DFT results

r2SCAN+rVV10 gives trigonal SnMoS4 (P3m1, trigonal) (at 4 GPa) a DOS within ~0.2 eV of E_F of 0.196 states/eV per atom. SCAN predicts that NaCl-type SnSb (+1% strain along [001], no Poisson relaxation) has a DOS within ~0.2 eV of E_F of 0.446 states/eV per atom, an average Fermi velocity of 13.99 10⁵ m/s, an energy difference ΔE with respect to the unstrained lattice of 1.227 meV per atom and a uniaxial tensile stress (negative in compression) of 1.360 GPa. PBEsol gives Ba2ScNbO6 (P4/mmm) (-3% biaxial strain in the (001) plane, other dimensions held) (remark: doubtful) a CBM effective mass of 0.41 m_e. PBEsol predicts that SnS2 (Fd-3m) (+1% uniaxial strain along [110]) (remark: doubtful) has a static ε_r of 13.7. Experiment gives unstrained SnS2 (P-3m1) a static permittivity of 17.8 (in the basal plane).